DFT results

Q: What does HISS give for Rh2FeGa (P4/mmm, No. 123)?
A: The theoretical band gap E_g is 0.0 eV.

Q: What does PBEsol+U give for NaFeI4 (I-4, No. 82)?
A: The theoretical band gap E_g is 1.5 eV.

Q: What does HSE give for InN (F-43m, No. 216)?
A: The theoretical band gap E_g is 0.5 eV.
Experiment gives InN (F-43m) a band gap of 0.61 eV (zincblende, direct).

Q: What does HSE give for SrZnGa4 (P6/mmm, No. 191)?
A: The theoretical band gap E_g is 0.0 eV.

Q: What does HSE give for Ba2HgO2Br2 (C2/m) (+2.4% uniaxial strain along [001]) (remark: doubtful: the step to a band edge, which was taken from another method's bands, may not hold here)?
A: The theoretical band gap E_g is 4.9 eV.

Q: What does HSE give for K2NaBr3 (Immm)?
A: The theoretical band gap E_g is 5.3 eV.

Task: estimate the SG4 result for AgPS (Pnma) (+1.2% biaxial strain in the (001) plane).
Answer: theoretical band gap E_g 0.0 eV

Task: estimate the r²SCAN result for CsRbOsO2F4 (Cm, No. 8).
Answer: theoretical band gap E_g 1.7 eV

Q: What does HISS give for B-Ta2O5 (C2/c) (-1% biaxial strain in the (001) plane)?
A: The theoretical band gap E_g is 5.6 eV.
In experiments on unstrained Ta2O5 (Amm2), the band gap is 4.0 eV (powder, diffuse reflectance).

Task: estimate the HSE result for GaPSSe3 (P1, No. 1) (+0.5% equibiaxial strain in (001)).
Answer: theoretical band gap E_g 2.6 eV

Q: What does DSH give for Ca4AsP11 (P1) (-2% biaxial strain in the (100) plane)?
A: The theoretical band gap E_g is 1.9 eV.

Q: What does GGA-PBEsol give for LuF3 (Pm-3m, No. 221) (initial space group: Pm-3m)?
A: The theoretical band gap E_g is 6.2 eV.

Q: What does GGA-PBEsol give for CaCu2Ge2 (I4/mmm, No. 139)?
A: The theoretical band gap E_g is 0.0 eV.

Task: estimate the HSE result for CsAgPo (P4/nmm, No. 129) (+2% equibiaxial strain in (001)).
Answer: theoretical band gap E_g 1.1 eV

Task: estimate the N12-SX result for SrCa2N2 (P-3m1, No. 164).
Answer: theoretical band gap E_g 2.6 eV

Q: What does r²SCAN+rVV10 give for CoNi2Ag (R-3m, No. 166)?
A: The theoretical band gap E_g is 0.0 eV.

Q: What does TM give for Mg2Ga (P-62m, No. 189) (fixed Mg2Si cell)?
A: The theoretical band gap E_g is 0.0 eV.

Task: estimate the vdW-DF-cx result for RuRh3Al4 (P4/mmm, No. 123).
Answer: theoretical band gap E_g 0.0 eV

Task: estimate the optB88-vdW result for V2NbSb (Ama2, No. 40).
Answer: theoretical band gap E_g 0.0 eV

Task: estimate the DSH result for Mg3Zn2O5 (C2/m, No. 12) (-0.75% equibiaxial strain in (010)).
Answer: theoretical band gap E_g 6.1 eV

Task: estimate the HSE result for VNi6Bi (P4/mmm, No. 123) (-3% (001) biaxial strain, out-of-plane dimension fixed).
Answer: theoretical band gap E_g 0.0 eV

Task: estimate the HSE result for In3AlP3Sb (Pmm2, No. 25) (+1% equibiaxial strain in (100)).
Answer: theoretical band gap E_g 1.1 eV

Task: estimate the HSE result for beta-BiNbO4.
Answer: theoretical band gap E_g 3.8 eV
When it is measured, the optical gap is 3.36 eV (at an unstated temperature, by diffuse reflectance, on a polycrystal).

Task: estimate the HSE result for Cu2Ga2Te3Se (C2, No. 5).
Answer: theoretical band gap E_g 1.3 eV